DFT results

## BN (Immm)
r2SCAN+D4 results
volume: 7 Å³/atom
measured: BN (F-43m): volume = 5.91 Å³/atom (diffraction)

## orthorhombic AcIr (Pnma)
r²SCAN results
volume: 26 Å³/atom

## trigonal SbTe2 (P-3m1)
r2SCAN+rVV10 results
volume: 32 Å³/atom

## BaAg4As2 (Cmmm), no spin
r²SCAN results
volume: 22 Å³/atom